First-principles data

SCAN+rVV10 run on Rh-Zn-Sn compound RhZnSn (space group F-43m, #216) finished: D(E) averaged from about 0.2 eV below to about 0.2 eV above E_F = 0.475 states/eV per atom, average electron speed at the Fermi level = 8.799 10⁵ m/s
WC run on Rh-Co-Sn compound RhCo₂Sn (space group P4/mmm, #123) finished: D(E) averaged from about 0.2 eV below to about 0.2 eV above E_F = 1.672 states/eV per atom, average electron speed at the Fermi level = 1.450 10⁵ m/s, DOS spin polarization near E_F = -77.82 %, maximum spin magnetic moment on a single atom = 1.459 μ_B
PBEsol run on SrPtSb₂ (strontium platinum antimonide) (space group Cmmm, #65) finished: D(E) averaged from about 0.2 eV below to about 0.2 eV above E_F = 0.199 states/eV per atom, arithmetic mean of the Voigt and Reuss shear moduli = 23.34 GPa, Hill-averaged Young's modulus = 62.19 GPa, isotropic Poisson ratio (VRH) = 0.332, polycrystalline longitudinal sound velocity = 3.364 km/s, S-wave velocity of the polycrystalline material = 1.686 km/s
HSE06 run on CGe₅Sn₂ (space group Cmm2, #35) finished: D(E) averaged from about 0.2 eV below to about 0.2 eV above E_F = 0.068 states/eV per atom
HISS run on La-Pd-Zn compound LaPd₄Zn (space group Cmmm, #65) finished: D(E) averaged from about 0.2 eV below to about 0.2 eV above E_F = 0.266 states/eV per atom, arithmetic mean of the Voigt and Reuss shear moduli = 41.38 GPa, Hill-averaged Young's modulus = 111.5 GPa, isotropic Poisson ratio (VRH) = 0.348, polycrystalline longitudinal sound velocity = 4.303 km/s, S-wave velocity of the polycrystalline material = 2.080 km/s
HSE06 run on LuTe (space group P4/nmm) finished: D(E) averaged from about 0.2 eV below to about 0.2 eV above E_F = 0.442 states/eV per atom, average electron speed at the Fermi level = 5.860 10⁵ m/s
r²SCAN run on Mg-Zr-Au-Zn compound MgZrAuZn (space group F-43m, #216), fixed MgZrAuAg cell finished: D(E) averaged from about 0.2 eV below to about 0.2 eV above E_F = 0.402 states/eV per atom, average electron speed at the Fermi level = 5.898 10⁵ m/s
LDA run on B₃CMo₆ (space group Amm2, #38) finished: D(E) averaged from about 0.2 eV below to about 0.2 eV above E_F = 0.491 states/eV per atom
HISS run on Sc-Zn-Ga-Al compound ScZnGaAl (space group Pmmm, #47) finished: D(E) averaged from about 0.2 eV below to about 0.2 eV above E_F = 0.221 states/eV per atom, average electron speed at the Fermi level = 10.15 10⁵ m/s, arithmetic mean of the Voigt and Reuss shear moduli = 74.70 GPa, Hill-averaged Young's modulus = 175.8 GPa, isotropic Poisson ratio (VRH) = 0.177, polycrystalline longitudinal sound velocity = 6.078 km/s
HSE12s run on LaAu2Zn2B (space group P4/mmm), on the lattice of LaRh2Zn2B finished: D(E) averaged from about 0.2 eV below to about 0.2 eV above E_F = 0.453 states/eV per atom
HSE06 run on Cu4Sn (space group I4/m), -0.8% biaxial strain in the (001) plane finished: D(E) averaged from about 0.2 eV below to about 0.2 eV above E_F = 0.180 states/eV per atom, E_strained − E_unstrained = 0.516 meV/atom, average in-plane stress (tensile positive) = -0.938 GPa
PBEsol run on Ca-Rh-Ni-Pb compound CaRhNiPb₂ (space group I-4m2, #119) finished: D(E) averaged from about 0.2 eV below to about 0.2 eV above E_F = 0.609 states/eV per atom, elastic stiffness constant C11 = 63.71 GPa, elastic stiffness constant C12 = 70.39 GPa, elastic stiffness constant C13 = 70.68 GPa, elastic stiffness constant C33 = 94.58 GPa, elastic stiffness constant C44 = 21.23 GPa
HSE06 run on Ag2CuIn (space group Imm2) finished: D(E) averaged from about 0.2 eV below to about 0.2 eV above E_F = 0.253 states/eV per atom, average electron speed at the Fermi level = 14.08 10⁵ m/s
r²SCAN run on Sc-Ni-Cu compound Sc₃NiCu₂ (space group Cmmm, #65), P = 2 GPa finished: D(E) averaged from about 0.2 eV below to about 0.2 eV above E_F = 0.634 states/eV per atom
vdW-DF3-opt2 run on Se₂Te₂TiZr (space group P2/m, #10) finished: D(E) averaged from about 0.2 eV below to about 0.2 eV above E_F = 0.306 states/eV per atom
PBEsol run on Bi₂La₂PSbY₂ (space group P2/m, #10), biaxially strained by +1.2% in the (100) plane finished: D(E) averaged from about 0.2 eV below to about 0.2 eV above E_F = 0.177 states/eV per atom, E_strained − E_unstrained = 2.293 meV/atom, average in-plane stress (tensile positive) = 1.016 GPa
LDA run on BaSrNb₂O₆ (barium strontium niobium oxide) (space group Fm-3m, #225), P = 2.5 GPa finished: D(E) averaged from about 0.2 eV below to about 0.2 eV above E_F = 0.238 states/eV per atom
PBEsol+SOC run on Mg-Pt-Cu-Ga compound MgPtCuGa (space group F-43m, #216) finished: D(E) averaged from about 0.2 eV below to about 0.2 eV above E_F = 0.302 states/eV per atom, average electron speed at the Fermi level = 10.14 10⁵ m/s, arithmetic mean of the Voigt and Reuss shear moduli = 27.69 GPa, Hill-averaged Young's modulus = 77.75 GPa, elastic stiffness constant C11 = 141.0 GPa, elastic stiffness constant C12 = 131.7 GPa
HSE06 run on Heusler InPd₂Sc, fixed TiPd₂In cell finished: D(E) averaged from about 0.2 eV below to about 0.2 eV above E_F = 0.374 states/eV per atom, average electron speed at the Fermi level = 8.325 10⁵ m/s
MS-PBEl run on C15 Co₂Ti finished: D(E) averaged from about 0.2 eV below to about 0.2 eV above E_F = 1.354 states/eV per atom
revTPSS run on layered LiMoO₂ (space group R-3m, #166) finished: D(E) averaged from about 0.2 eV below to about 0.2 eV above E_F = 0.248 states/eV per atom, average electron speed at the Fermi level = 6.441 10⁵ m/s
LAK run on ordered HgS₀.₇₅Se₀.₂₅ (space group I4/mmm, #139) finished: D(E) averaged from about 0.2 eV below to about 0.2 eV above E_F = 0.455 states/eV per atom
TM run on ReCoB₂ (rhenium cobalt boride) (space group Amm2, #38) finished: D(E) averaged from about 0.2 eV below to about 0.2 eV above E_F = 0.539 states/eV per atom, average electron speed at the Fermi level = 2.930 10⁵ m/s
LDA run on Ta-Ir-Al compound TaIr₃Al₂ (space group P4/mmm, #123) finished: D(E) averaged from about 0.2 eV below to about 0.2 eV above E_F = 0.256 states/eV per atom
r²SCAN run on Sc-Ta-Zn compound Sc₂TaZn₆ (space group P6/mmm, #191) finished: D(E) averaged from about 0.2 eV below to about 0.2 eV above E_F = 0.482 states/eV per atom
r²SCAN run on body-centered cubic Mo, biaxially strained by -0.8% in the (111) plane finished: D(E) averaged from about 0.2 eV below to about 0.2 eV above E_F = 0.565 states/eV per atom, average electron speed at the Fermi level = 8.489 10⁵ m/s, ħω_p (directional average) = 8.792 eV, Drude plasma frequency for light polarized in the basal plane = 8.790 eV, c-axis Drude plasma frequency = 8.796 eV, bulk resistivity × MFP, directional mean = 6.120 10⁻¹⁶ Ω m² [observed: Mo (Im-3m): product of resistivity and mean free path 6.2 10⁻¹⁶ Ω m² (film, 295 K, by Fuchs' model, Fuchs-Sondheimer fit of resistivity against thickness); unstrained Mo (Im-3m): plasma energy 7.46 eV (Drude fit by eye to infrared optical constants), plasma energy 7.46 eV (by Drude fit to optical constants), plasma energy 5.78 eV (from infrared Drude fit, optical)]
LDA run on Sr₂ZnSi (strontium zinc silicide) (space group Amm2, #38) finished: D(E) averaged from about 0.2 eV below to about 0.2 eV above E_F = 0.651 states/eV per atom, average electron speed at the Fermi level = 2.193 10⁵ m/s
OFR2 run on TiGaB (titanium gallium boride) (space group P-6m2, #187) finished: D(E) averaged from about 0.2 eV below to about 0.2 eV above E_F = 0.159 states/eV per atom, average electron speed at the Fermi level = 3.060 10⁵ m/s
HSE06 run on HfTa₂C₃ (hafnium tantalum carbide) (space group Immm, #71) finished: D(E) averaged from about 0.2 eV below to about 0.2 eV above E_F = 0.232 states/eV per atom, arithmetic mean of the Voigt and Reuss shear moduli = 237.4 GPa, Hill-averaged Young's modulus = 570.1 GPa, isotropic Poisson ratio (VRH) = 0.201, polycrystalline longitudinal sound velocity = 6.739 km/s, S-wave velocity of the polycrystalline material = 4.122 km/s
LAK run on AsB₃N₂ (space group P3m1, #156), P = 2 GPa finished: D(E) averaged from about 0.2 eV below to about 0.2 eV above E_F = 0.053 states/eV per atom
r²SCAN run on V-Pt compound VPt₃ (space group Pm-3m, #221), +3% [001] uniaxial strain, lateral dimensions fixed finished: D(E) averaged from about 0.2 eV below to about 0.2 eV above E_F = 0.942 states/eV per atom, average electron speed at the Fermi level = 2.873 10⁵ m/s, DOS spin polarization near E_F = 58.35 %, maximum spin magnetic moment on a single atom = 1.773 μ_B, E_strained − E_unstrained = 14.39 meV/atom, uniaxial stress (tension positive) = 9.999 GPa [observed: unstrained VPt3 (phase not stated): ordered moment 1 μB (for V, 1.7 K, atomically ordered)]
r²SCAN run on Bi₄CdGe₂Zn (space group I-4, #82), biaxially strained by -4.5% in the (001) plane finished: D(E) averaged from about 0.2 eV below to about 0.2 eV above E_F = 0.097 states/eV per atom, E_strained − E_unstrained = 23.53 meV/atom, average in-plane stress (tensile positive) = -2.641 GPa